According to HSE, Ba2Cu(PO4)2 (C2/m) has a high-frequency dielectric constant of 2.67, a refraction index of 1.63, a refractive index anisotropy (Δn) of 0.065, a reflectance R (hν < E_g) of 0.058 and a high-frequency polarizability α_∞ of 17.8 Å³ per formula unit. According to r²SCAN, strontium titanium trioxide (SrTiO3) (R-3c) (remark: has imaginary modes) has a high-frequency dielectric constant of 5.65, a refraction index of 2.38, a refractive index anisotropy (Δn) of 0.004, a reflectance R (hν < E_g) of 0.166, a high-frequency polarizability α_∞ of 8.64 Å³ per formula unit and a maximum polar LO phonon wavenumber of 768 1/cm. Experimentally, SrTiO3 (cubic perovskite, Pm-3m) has an electronic permittivity of 5.1 (single crystal, ellipsometry). Experimentally, SrTiO3 (cubic, Pm-3m) has a refractive index of 2.41 (mean index). Experimentally, SrTiO3 (phase not stated) has a size of the birefringence of 0.0024 (single crystal, fully 18O-substituted, approximate low-temperature maximum, under 1.40 kV/cm along [110], rotating analyzer). According to HSE, perovskite gadolinium orthogallate has a high-frequency dielectric constant of 4.17, a refraction index of 2.04, a refractive index anisotropy (Δn) of 0.028, a reflectance R (hν < E_g) of 0.117 and a high-frequency polarizability α_∞ of 6.88 Å³ per formula unit. At the r²SCAN level, caustic potash (KOH) (P21/c) shows a high-frequency dielectric constant of 2.37, a phonon contribution to the static permittivity of 5.40, a refraction index of 1.54, a refractive index anisotropy (Δn) of 0.015, a reflectance R (hν < E_g) of 0.045 and a high-frequency polarizability α_∞ of 3.04 Å³ per formula unit. In the lab, KOH (P21/m) shows a refractive index of 1.497 (at 589 nm, greatest principal value). At the HSE level, magnesium telluride (MgTe) (R3m) shows a high-frequency dielectric constant of 4.99, a refraction index of 2.23, a refractive index anisotropy (Δn) of 0.016, a reflectance R (hν < E_g) of 0.145 and a high-frequency polarizability α_∞ of 9.10 Å³ per formula unit. At the r2SCAN and r2SCAN+rVV10 level, tantalum trisulphide (TaS3) (P21/m) shows a high-frequency dielectric constant of 13.4, a phonon contribution to the static permittivity of 8.05, a refraction index of 3.66, a refractive index anisotropy (Δn) of 1.409, a reflectance R (hν < E_g) of 0.326 and a high-frequency polarizability α_∞ of 14.4 Å³ per formula unit. At the r²SCAN level, orthorhombic zinc monoarsenide shows a high-frequency dielectric constant of 16.5, a phonon contribution to the static permittivity of 6.53, a refraction index of 4.06, a refractive index anisotropy (Δn) of 0.362, a reflectance R (hν < E_g) of 0.366 and a high-frequency polarizability α_∞ of 7.77 Å³ per formula unit. According to r2SCAN and r2SCAN+rVV10, KH7C3O3 (C2/m) has a high-frequency dielectric constant of 2.51, a phonon contribution to the static permittivity of 1.84, a refraction index of 1.58, a refractive index anisotropy (Δn) of 0.021, a reflectance R (hν < E_g) of 0.051 and a high-frequency polarizability α_∞ of 9.53 Å³ per formula unit.